Computed values

Task: estimate the DFT (r2SCAN) result for O4 Ti1 Zn2 [Fd-3m, No. 227] (remark: without LO-TO splitting).
Answer: maximum zone-center phonon frequency (no LO-TO splitting) 763 1/cm
Experimentally, O4 Ti1 Zn2 (alloy, Fd-3m) has a highest zone-centre phonon of 721 cm⁻¹ (295 K, polarized Raman).

Task: estimate the hybrid DFT (HSE06) result for Au2 Hg1 S1 Se3 Si1 [Cm, No. 8] (remark: without LO-TO splitting).
Answer: maximum zone-center phonon frequency (no LO-TO splitting) 506 1/cm

Q: What does DFT (r2SCAN) give for Ge1 O4 Si1 [Cmmm, No. 65] (under 4 GPa pressure) (remark: without LO-TO splitting)?
A: The maximum zone-center phonon frequency (no LO-TO splitting) is 924 1/cm.

Task: estimate the rVV10 result for S3 Se3 Sn2 Zr1 [R3, No. 146] (remark: without LO-TO splitting).
Answer: maximum zone-center phonon frequency (no LO-TO splitting) 305 1/cm

Task: estimate the DFT (PBEsol) result for Hg1 Mg1 S2 [R3m, No. 160] (remark: without LO-TO splitting).
Answer: maximum zone-center phonon frequency (no LO-TO splitting) 329 1/cm

Task: estimate the DFT (PBEsol) result for Hg1 Mg3 S4 [P-43m, No. 215] (biaxially strained by +3% in the (110) plane) (remark: without LO-TO splitting).
Answer: maximum zone-center phonon frequency (no LO-TO splitting) 327 1/cm

Q: What does DFT (PBEsol) give for wurtzite-derived Mg2PN3 (biaxially strained by -1% in the (100) plane) (remark: without LO-TO splitting)?
A: The maximum zone-center phonon frequency (no LO-TO splitting) is 991 1/cm.

Q: What does DFT (r2SCAN) give for TiRuAl2 [F-43m] (remark: without LO-TO splitting)?
A: The maximum zone-center phonon frequency (no LO-TO splitting) is 386 1/cm.

Task: estimate the PET-MAD-S 1.6 (machine-learned potential) result for HgSn4Se5 [I4/m] (remark: without LO-TO splitting).
Answer: maximum zone-center phonon frequency (no LO-TO splitting) 129 1/cm

Q: What does DFT (PBEsol) give for Cs2 Se3 Zr1 [Cmcm, No. 63] (remark: without LO-TO splitting)?
A: The maximum zone-center phonon frequency (no LO-TO splitting) is 293 1/cm.

Task: estimate the PET-OMat-S (machine-learned potential) result for Al4 Ga1 Ni1 [P4/mmm, No. 123] (at the lattice parameters of NiAl4Si) (remark: without LO-TO splitting).
Answer: maximum zone-center phonon frequency (no LO-TO splitting) 321 1/cm

Q: What does DFT (PBEsol) give for Br1 H1 O1 Rb2 [P21/m, No. 11] (uniaxially strained by -1% along [001]) (remark: without LO-TO splitting)?
A: The maximum zone-center phonon frequency (no LO-TO splitting) is 3641 1/cm.

Q: What does DFT (r2SCAN) give for scheelite-type LuVO4 [I41/a] (+0.5% biaxial strain in the (110) plane) (remark: without LO-TO splitting)?
A: The maximum zone-center phonon frequency (no LO-TO splitting) is 842 1/cm.
Experimentally, unstrained LuVO4 (I41/a) has a highest zone-centre phonon of 830 cm⁻¹ (Raman).

Q: What does DFT (r2SCAN) give for Ba1 Cu3 O4 [Cmmm, No. 65] (biaxially strained by +3% in the (010) plane) (remark: without LO-TO splitting)?
A: The maximum zone-center phonon frequency (no LO-TO splitting) is 572 1/cm.

Task: estimate the SevenNet-l3i5 (machine-learned potential) result for Bi2 Li2 Pb1 Sr1 [P-3m1, No. 164] (remark: without LO-TO splitting).
Answer: maximum zone-center phonon frequency (no LO-TO splitting) 235 1/cm

Task: estimate the MACE-MPA-0 (machine-learned potential) result for Ca2 O6 Pb1 Ti1 [Fm-3m, No. 225] (remark: without LO-TO splitting).
Answer: maximum zone-center phonon frequency (no LO-TO splitting) 780 1/cm

Q: What does hybrid DFT (HSE06) give for Ge2 Ti2 V1 Zr1 [P-4m2, No. 115] (remark: without LO-TO splitting)?
A: The maximum zone-center phonon frequency (no LO-TO splitting) is 343 1/cm.

Q: What does DFT (r2SCAN) give for Ti3Si [Pm-3n] (remark: without LO-TO splitting)?
A: The maximum zone-center phonon frequency (no LO-TO splitting) is 337 1/cm.

Task: estimate the DFT (PBEsol) result for Al2 As3 Ga2 Sb1 [Cmm2, No. 35] (uniaxially strained by +3% along [010]) (remark: without LO-TO splitting).
Answer: maximum zone-center phonon frequency (no LO-TO splitting) 347 1/cm

Task: estimate the DFT (PBEsol) result for Hf2 Pt9 Ti1 [P-3m1, No. 164] (biaxially strained by -2.25% in the (0001) plane) (remark: without LO-TO splitting).
Answer: maximum zone-center phonon frequency (no LO-TO splitting) 212 1/cm

Q: What does DFT (PBEsol) give for Al1 As1 O4 [F-43m, No. 216] (remark: without LO-TO splitting)?
A: The maximum zone-center phonon frequency (no LO-TO splitting) is 1086 1/cm.

Q: What does hybrid DFT (HSE06) give for In1 La3 S1 [Pm-3m, No. 221] (remark: without LO-TO splitting)?
A: The maximum zone-center phonon frequency (no LO-TO splitting) is 359 1/cm.

Task: estimate the DFT (r2SCAN) result for Al2 Ga1 N4 Y1 [Pmm2, No. 25] (remark: without LO-TO splitting).
Answer: maximum zone-center phonon frequency (no LO-TO splitting) 722 1/cm

Q: What does HSE06+D3(BJ) give for S3 Se2 Sn3 Te1 [R3, No. 146] (remark: without LO-TO splitting)?
A: The maximum zone-center phonon frequency (no LO-TO splitting) is 319 1/cm.

Q: What does DFT (PBEsol) give for MgNbCo2 [P4/mmm] (remark: without LO-TO splitting)?
A: The maximum zone-center phonon frequency (no LO-TO splitting) is 315 1/cm.

Task: estimate the PET-OMAD-S (machine-learned potential) result for In1 Ru1 Zr2 [P4/mmm, No. 123] (under 4 GPa pressure) (remark: without LO-TO splitting).
Answer: maximum zone-center phonon frequency (no LO-TO splitting) 212 1/cm

Task: estimate the DFT (r2SCAN) result for K2CoF2Br2 [C2/m] (-1% biaxial strain in the (001) plane) (remark: doubtful: the cells may be in different spin or electronic states, so their differences needn't come from the stated change; without LO-TO splitting).
Answer: maximum zone-center phonon frequency (no LO-TO splitting) 482 1/cm

Task: estimate the DFT (PBEsol) result for Cl1 Sb1 Sr4 Te2 [I4/mmm, No. 139] (biaxially strained by +2.4% in the (100) plane) (remark: without LO-TO splitting).
Answer: maximum zone-center phonon frequency (no LO-TO splitting) 147 1/cm

Task: estimate the DFT (PBEsol) result for Br2 Cl4 Mo1 Rb2 [I4/mmm, No. 139] (remark: without LO-TO splitting).
Answer: maximum zone-center phonon frequency (no LO-TO splitting) 320 1/cm

Task: estimate the PET-OMAD-S (machine-learned potential) result for Ga2 La1 Zn1 [R-3m, No. 166] (remark: without LO-TO splitting).
Answer: maximum zone-center phonon frequency (no LO-TO splitting) 201 1/cm

Q: What does DFT (PBEsol) give for Ba2 Ir1 O6 Zn1 [Fm-3m, No. 225] (biaxially strained by -2% in the (001) plane) (remark: not the ground state; without LO-TO splitting)?
A: The maximum zone-center phonon frequency (no LO-TO splitting) is 754 1/cm.

Q: What does DFT (PBEsol) give for Al1 Pt1 Ru1 Ti1 [F-43m, No. 216] (remark: without LO-TO splitting)?
A: The maximum zone-center phonon frequency (no LO-TO splitting) is 305 1/cm.